The (11-20) surface of K4ZnP2 (space group R-3m) (5.7 Å film) was studied in r2SCAN meta-GGA, where its IP equals 1.96 eV.

A neutral selenium vacancy defect (site 1 of 3) in Nb$_{2}$Se$_{3}$Te (space group P3m1) ((0001) biaxial strain ε = +1%, 24-atom cell, relative to the pure elements) was studied in DFT-LDA (remark: doubtful: it includes the strain energy of another functional's geometry), where its E$_{form}$ equals 2.70 eV.

Within r2SCAN meta-GGA, BaH$_{6}$N$_{2}$Se$_{12}$Sr$_{3}$ (space group P$\bar{6}$) is found to have a crystallographic density D$_{x}$ of 4.217 g cm⁻³, a mean distance to the closest neighbouring atom of 1.897 Å, a lattice parameter a of 8.417 Å, a c-axis length of 8.869 Å, an average bond length from Ba to its 15 closest atoms of 3.526 Å and an average bond length from Sr to its 15 closest atoms of 3.460 Å.

a (110)-oriented cubic SeZn surface (t$_{film}$ = 6.0 Å) was studied in DFT (PBEsol), where its theoretical energy gap equals 1.92 eV. Measurements on bulk SeZn (F-43m) find a band gap of 2.58 eV (298 K).

A neutral S vacancy (site 4 of 4) in SiGe3S4Se4 (space group P1) (36-atom cell) was studied in r2SCAN0, where its theoretical largest spacing between adjacent energy levels near the Fermi level equals 2.845 eV and its theoretical energy separation between the highest filled and lowest empty states equals 2.845 eV.

A neutral S vacancy (site 2 of 7) in WMo3S7Se (space group P3m1) (48-atom cell, from the pure elements) was studied in r2SCAN+D3(BJ)-ATM (remark: doubtful: it includes the strain energy of another functional's geometry), where its E$_{form}$ equals 3.47 eV.

Within PET-OMat-S (machine-learned potential), N substituting for C in Nb2AlC MAX phase (space group P63/mmc) (1 in 8) is found to have a substitution energy of -0.77 eV.

a (100)-oriented GeO$_{2}$ surface (space group P4$_{3}$2$_{1}$2) (t$_{film}$ = 10.0 Å) was studied in r2SCAN meta-GGA, where its IP equals 8.75 eV.

Within PET-OMat-S (machine-learned potential), GaInNSb (space group R3m) is found to have a c$_{44}$ of 19.96 GPa, a ν (Hill average) of 0.341, a polycrystalline P-wave velocity of 3.841 km/s, a v$_{t}$ (polycrystal) of 1.886 km/s and a Debye temperature from elastic wave velocities of 223.7 K.

Within DFT (PBE), an indium-on-tin substitution (site 1 of 2) in CdMgO$_{6}$Sn$_{2}$ (space group R3) (1-in-8 replacement) is found to have a M$_{tot}$ per cell of 1 Bohr magnetons and a largest single-site spin moment (m$_{max}$) of 0.092 Bohr magnetons.

Sb2Se2Te (space group R-3m) was studied in PBE+D3(BJ), where its lattice parameter a equals 4.109 Å, its c-axis length equals 28.57 Å, its crystallographic density D$_{x}$ equals 6.308 g cm⁻³, its mean distance to the closest neighbouring atom equals 2.880 Å and its mean interlayer distance equals 9.523 Å. When Sb2Se2Te (R-3m) is measured, a = 4.105 Å (tetradymite type).

Within HSE06@PBE, a (001)-oriented BrSW surface (space group F$\bar{4}$3m) (t$_{film}$ = 15.1 Å) is found to have an IP of 4.87 eV.

Within SCAN, a (11$\bar{2}$0)-oriented GaN$_{2}$Sc surface (space group P3m1) (t$_{film}$ = 8.5 Å) is found to have an E$_{vac}$ − E$_{CBM}$ of 2.47 eV.

An indium-on-lead substitution in I$_{3}$PbTl (space group Cmcm) (1-in-6 replacement) was studied in r2SCAN meta-GGA, where its lattice parameter a equals 4.649 Å, its unit-cell parameter b equals 15.18 Å, its c-axis length equals 11.86 Å, its average distance from the dopant site to its 6 nearest neighbors equals 3.144 Å and its change in average atomic volume equals -1.236 %.

GaInPSb (space group R3m) was studied in revPBE, where its density of states within about 0.4 eV of the Fermi energy equals 0.138 states/eV per atom.

Within DFT (PBE), a (111)-cut slab of Ni (around 10 Å in thickness) is found to have a work function φ of 5.09 eV.

Within PET-OMAD-S (machine-learned potential), HfN$_{2}$Ti (space group P4/nmm) is found to have a lowest zone-center optical phonon frequency (negative if imaginary) of 110.5 cm-1.

As substituting for Te (site 1 of 3) in W2SeTe3 (space group P3m1) (8.33% As) was studied in DFT (PBE) (remark: doubtful: the moment doesn't fit the electron count, so bands are partly filled on this k-mesh), where its theoretical largest spacing between adjacent energy levels near the Fermi level equals 0.425 eV and its theoretical energy separation between the highest filled and lowest empty states equals 0.000 eV.

Within DFT (PBEsol), a (111)-oriented L12 AuCu$_{3}$ surface (space group Pm$\bar{3}$m) (t$_{film}$ = 6.5 Å) is found to have a work function φ of 4.99 eV.

Within PET-MAD-S 1.6 (machine-learned potential), a neutral aluminum vacancy defect in AlCu (space group P$\bar{6}$m2) (36-atom simulation cell, Cu-rich chemical potentials) is found to have an E$_{form}$ of 0.57 eV.

a (100)-oriented Ge$_{3}$PtSr surface (space group I4mm) (t$_{film}$ = 4.5 Å) was studied in r2SCAN meta-GGA, where its work function φ equals 4.09 eV.

A neutral hydrogen interstitial defect in bcc W (32-atom simulation cell, with respect to the elemental phases) was studied in PET-OMAD-S (machine-learned potential), where its E$_{form}$ equals 0.79 eV.

face-centered cubic Au was studied in CHGNet 0.3.0 (machine-learned potential), where its cell volume per atom equals 18.1 Å^3/atom. In the lab, it shows a volume of 16.88 Å³/atom (293 K, diffraction).

InN$_{5}$Sc$_{2}$Y$_{2}$ (space group I4mm) was studied in DFT (PBE) (remark: doubtful: the gap is so narrow that the bands may be inverted), where its electron effective mass equals 0.21 m0.

a (001)-oriented rock salt LaSb surface (t$_{film}$ = 9.8 Å) was studied in DFT (PBEsol), where its surface energy γ equals 0.58 J/m^2.

AlGaN$_{2}$ (space group Pmn2$_{1}$) was studied in DFT (PBE), where its maximum zone-centre phonon frequency ω$_{max}$ of the modelled cell equals 699.7 cm-1.

Within DFT (PBEsol), PbSn3O8 (space group Cmmm) is found to have a lowest zone-center optical phonon frequency (negative if imaginary) of 73.29 cm-1.

Within HSE06@PBE, AlB$_{3}$N$_{2}$P$_{2}$ (space group Cm) is found to have a theoretical E$_{g}$ (direct) of 1.719 eV.

a (100)-oriented CuKS$_{2}$ surface (space group Cmcm) (t$_{film}$ = 8.1 Å) was studied in DFT (PBEsol), where its theoretical energy gap equals 0.32 eV.

a (100)-oriented Ge$_{3}$SiTi$_{2}$ surface (space group C2) (t$_{film}$ = 8.7 Å) was studied in DFT (PBE), where its work function φ equals 4.21 eV.

The (11-20) surface of BiRuO3 (space group R3c) (8.7 Å film) was studied in DFT (PBE), where its mean distance to the closest neighbouring atom equals 2.057 Å, its extent of the slab's atomic coordinates along the surface normal equals 7.679 Å and its minimum nearest-neighbour distance equals 1.913 Å.

a (11$\bar{2}$0)-oriented In$_{2}$PSb surface (space group R3m) (t$_{film}$ = 6.6 Å) was studied in DFT (PBE), where its IP equals 4.83 eV.